First-principles data

At the DFT (r2SCAN) level, NaMoSbO5 [P21/c] shows a volume of 16.1 Å³/atom. Experiment gives it a volume of 15.97 Å³/atom (diffraction).